Computed values

We ran LDA on Hg2GeSe4 (I-4, #82) (+1.5% biaxial strain in the (100) plane) and found that its volume is 25.5 Å³ per atom. When unstrained Hg2GeSe4 (I-4) is measured, the volume is 25.87 Å³/atom (150 K, diffraction).
When MoAg6 (Fm-3m, #225) is calculated with EAM (force field), the volume is 19.0 Å³ per atom.
When La2NiTi3O10 (I-4m2) (-1.5% biaxial strain in the (110) plane) is calculated with SevenNet-0 (machine-learned potential), the volume is 12.2 Å³ per atom.
We ran rev-vdW-DF2 on SnSSe (P3m1, #156) (-1.2% biaxial strain in the (0001) plane) and found that its volume is 24.3 Å³ per atom.
We ran EAM (force field) on TaW3Ag (Cm) (at 2.5 GPa) and found that its volume is 16.8 Å³ per atom.
We ran LDA on rocksalt InN and found that its volume is 12.2 Å³ per atom. Experimentally, InN (P63mc) has a volume of 15.39 Å³/atom (diffraction).
When BeBr2 (Ibam) (-1.5% uniaxial strain along [001]) is calculated with PBE+D3(BJ), the volume is 26.1 Å³ per atom. Experiment gives unstrained BeBr2 (Ibam) a volume of 26.77 Å³/atom (diffraction).
When PbCuTe2 (P4/mmm, #123) is calculated with MACE-MPA-0 (machine-learned potential), the volume is 29.0 Å³ per atom.
We ran r2SCAN on Ti5SiC6 (P31m, #157) and found that its volume is 11.7 Å³ per atom.
We ran MACE-MPA-0 (machine-learned potential) on CoNi2Cu2 (R3m, #160) (-1% biaxial strain in the (0001) plane) and found that its volume is 11.1 Å³ per atom.
When rocksalt SiC (+3.6% uniaxial strain along [111]) is calculated with GFN1-xTB (tight binding), the volume is 9.5 Å³ per atom. Experiment gives unstrained SiC (R3m) a volume of 10.33 Å³/atom (diffraction).
We ran bond-order (force field) on Cd2SeTe (R3m, #160) and found that its volume is 30.7 Å³ per atom.